Task: estimate the HSE06@PBE result for a (0001)-oriented corundum-type Ga2O3 surface (d_slab = 4.5 Å).
Answer: calculated band gap 4.1 eV
In the lab, bulk Ga2O3 (α, corundum, R-3c) shows a band gap of 5.1 eV.

Q: What does PBEsol give for a (0 0 1)-oriented ordered Ge0.5Si0.5O2 surface (space group C2) (d_slab = 12.7 Å)?
A: The calculated band gap is 3.0 eV.

Q: What does PBE give for ordered Ge0.25Si0.75C (space group Cm)?
A: The calculated band gap is 0.0 eV.

Q: What does PBEsol give for a (1 0 0)-oriented AlNbO4 surface (space group P21) (d_slab = 9.7 Å)?
A: The calculated band gap is 2.5 eV.

Task: estimate the HSE06@PBE result for the (001) surface of AlN (space group Fm-3m) (8.1 Å film).
Answer: calculated band gap 4.4 eV
Measurements on bulk AlN (wurtzite, P63mc) find a band gap of 6.2 eV (298 K).

Task: estimate the HSEsol result for half-Heusler HfPtGe (space group F-43m).
Answer: calculated band gap 1.6 eV

Task: estimate the LDA result for the (001) surface of rock-salt CaSe (space group Fm-3m) (8.8 Å film).
Answer: calculated band gap 2.2 eV
Experiment gives bulk CaSe (Fm-3m) a band gap of 3.85 eV.

Q: What does PBEsol0 give for ordered Hf0.25Ti0.75O2 (space group Immm)?
A: The calculated band gap is 4.3 eV.

Task: estimate the HSE06@PBE result for a (1 1 0)-oriented anatase-type ZrO2 surface (d_slab = 5.7 Å).
Answer: calculated band gap 5.8 eV
In the lab, bulk ZrO2 (P21/c) shows a band gap of 5.5 eV.

Task: estimate the TPSS result for a (0 0 1)-oriented rock-salt BaSe surface (space group Fm-3m) (d_slab = 6.6 Å).
Answer: calculated band gap 2.1 eV
Measurements on bulk BaSe (Fm-3m) find a band gap of 3.6 eV.

Task: estimate the HSE06@PBE result for a (11-20)-oriented ordered In0.5Ga0.5N surface (space group P3m1) (d_slab = 6.7 Å).
Answer: calculated band gap 1.8 eV
As measured, In0.5Ga0.5N (alloy, wurtzite, P63mc) has a band gap of 1.75 eV (film, 295 K, optical absorption).

Q: What does HSE06 give for Nb5VAs2 (space group P-4m2)?
A: The calculated band gap is 0.0 eV.

Task: estimate the PBEsol+D3(BJ) result for 4H-SnS2.
Answer: calculated band gap 0.8 eV
As measured, it has a band gap of 2.22 eV (4-layer polytype, optical absorption).

Task: estimate the LDA result for Pt3IrSi4 (space group Cm).
Answer: calculated band gap 0.0 eV

Task: estimate the PBE result for a (0 0 1)-oriented Mg2Zn surface (space group C2/c) (d_slab = 12.5 Å).
Answer: calculated band gap 0.0 eV

Q: What does PBE0@PBE give for a (0 1 0)-oriented InGaAlAs3 surface (space group Imm2) (d_slab = 6.2 Å)?
A: The calculated band gap is 1.6 eV.